Simulation summary

MACE-MPA-0 (machine-learned potential) predicts that Al4Ga4CoGd2 [P4/mmm] (remark: without LO-TO splitting) has a top optical phonon of 254 cm⁻¹.
When unstrained Te (trigonal, P3121) is measured, the highest zone-centre phonon is 140 cm⁻¹ (300 K, Raman scattering). PBE predicts that t-Te (+1.5% biaxial strain in the (10-10) plane, other dimensions held) (remark: without LO-TO splitting) has a top optical phonon of 130 cm⁻¹.